WC gives orthorhombic barium indium oxide (-1% uniaxial strain along [100]) (remark: doubtful) a hole mass (harmonic mean over directions) of 0.758 m_e.
As measured, Nb4N3 (I4/mmm) has a = 4.386, c = 8.683 Å (γ). As measured, NbN0.75 (alloy, tetragonal, I4/mmm) has a density of 8.32 g/cm³ (300 K, 42.9 at.% N). PBEsol gives gamma-Nb4N3 (I4/mmm) a lattice constant a of 4.358 Å, a lattice constant c of 8.580 Å, a density of 8.428 g/cm³ and a mean distance to the nearest neighbour of 2.155 Å.
PBE predicts that LaNiO3 (Pm-3m) (at 3 GPa) (remark: doubtful) has a density of states within about 0.2 eV of the Fermi level of 0.295 states/eV per atom.
PBE predicts that AuInSn2 (P-3m1) has an energy of formation of -0.08 eV/atom.
PBE gives TlGeI3 (P2_1/m) a hole mass (harmonic mean over directions) of 1.042 m_e.
When NaAlSi (P4/nmm) is measured, the volume is 21.03 Å³/atom (diffraction). SevenNet-l3i5 (machine-learned potential) predicts that NaAlSi (sodium aluminum silicide) (P4/nmm) has a volume of 20.8 Å³/atom.
LDA gives Sb2CO5 (Imm2) (at 1.5 GPa) a volume of 12.3 Å³/atom.
PBEsol gives VSiC2 (P3m1) (on the lattice of TaSiC2) a mean distance to the nearest neighbour of 1.975 Å and a mean distance from the V site to its 4 nearest neighbours of 2.016 Å.
In the lab, Cs2NaFeF6 (Fm-3m) shows a volume of 16.68 Å³/atom (diffraction). LDA predicts that Cs2NaFeF6 (cesium sodium iron fluoride) (Fm-3m) has a volume of 15.2 Å³/atom.
PBEsol gives V6CN5 (P2/m) (+2% biaxial strain in the (001) plane, other dimensions held) a density of states within about 0.4 eV of the Fermi level of 0.814 states/eV per atom, an energy relative to the unstrained cell of 15.94 meV/atom and a mean in-plane stress, positive in tension of 14.32 GPa.
rev-vdW-DF2 gives GeMo2SnTe6 (R3) (-1% biaxial strain in the (0001) plane) a volume of 28.9 Å³/atom.
MACE-MPA-0 (machine-learned potential) gives WMo2N3 (P-3m1) an elastic constant C44 of 204.5 GPa.
Experiment gives TaAl3 (I4/mmm) a = 3.84, c = 8.56 Å (DO22) and a density of 7.02 g/cm³ (298 K). PBEsol predicts that D022 tantalum trialuminide (I4/mmm) has a lattice constant a of 3.830 Å, a lattice constant c of 8.504 Å, a density of 6.971 g/cm³ and a mean distance to the nearest neighbour of 2.709 Å.
r2SCAN gives a sheet of CuNiO4 (+1% biaxial strain in its plane) a net moment of 0.17 μB/atom.
r2SCAN gives PrBaLiTeO6 (F-43m) (remark: doubtful) a density of states within about 0.2 eV of the Fermi level of 0.769 states/eV per atom, a spin polarisation near the Fermi level of 100 % and a largest spin moment on one atom of 1.999 μB.
PBEsol predicts that Sc6InN7 (scandium indium nitride) (C2/m) has a lowest optical phonon at the zone centre (negative if imaginary) of 122.6 cm⁻¹.
WC gives Mg4GeSiO8 (P3m1) (+2.25% biaxial strain in the (10-10) plane, other dimensions held) a calculated smallest direct gap of 3.599 eV.
r2SCAN gives RbMo2NiO7 (P2/c) a largest spin moment on one atom of 1.680 μB.
LDA gives Mn6AgZnN2 (manganese silver zinc nitride) (P4/mmm) a calculated band gap of 0.00 eV.
r2SCAN predicts that orthorhombic nickel monogermanide has a density of states within about 0.4 eV of the Fermi level of 0.291 states/eV per atom.
PET-OMat-S (machine-learned potential) gives RuNiCuAl3 intermetallic (Amm2) a lowest optical phonon at the zone centre (negative if imaginary) of 98.98 cm⁻¹.
As measured, unstrained LiCoF4 (P21/c) has a volume of 10.61 Å³/atom (diffraction). MACE-MPA-0 (machine-learned potential) predicts that LiCoF4 (lithium cobalt fluoride) (P2_1/c) (-1% uniaxial strain along [100]) (remark: not the ground state) has a volume of 11.6 Å³/atom.
WC predicts that NaCu3S2 (sodium copper sulfide) (C2/m) has a calculated smallest direct gap of 0.362 eV.
SevenNet-0 (machine-learned potential) gives TiTaO4 (titanium tantalum oxide) (Cmmm) a volume of 11.5 Å³/atom.
PBE predicts that TiPrO2S (P4/mmm) (remark: not the ground state) has a volume of 15.2 Å³/atom.
PBE gives Ir2CoNiSi4 (iridium cobalt nickel silicide) (Pm) (+3.6% shear strain between [001] and [010]) (remark: doubtful) a density of states within about 0.2 eV of the Fermi level of 0.251 states/eV per atom.
PBE predicts that In2NAs (P-4m2) has a density of 6.025 g/cm³, a mean distance to the nearest neighbour of 2.354 Å, a lattice constant a of 3.955 Å, a lattice constant c of 5.614 Å and a mean distance from the N site to its 4 nearest neighbours of 2.273 Å.
WC gives Nb3CS2 (P-3m1) (at 12 GPa) a calculated band gap of 0.00 eV.
LDA gives a two-dimensional (2D) nanosheet of lead monosulfide a mean in-plane Young's modulus of the sheet of 59.31 N/m.
LDA predicts that CdMnSe2 (cadmium manganese selenide) (Cm) has a mean electron mass of 0.15 m_e.
rev-vdW-DF2 gives PdReTe4 (palladium rhenium telluride) (P-3m1) (at 1.5 GPa) a change in volume of -2.642 %.
In the lab, unstrained AlN (P63mc) shows a volume of 10.43 Å³/atom (diffraction). PBE predicts that layered hexagonal AlN (P63/mmc) (+1.2% uniaxial strain along [0001]) has a volume of 10.0 Å³/atom.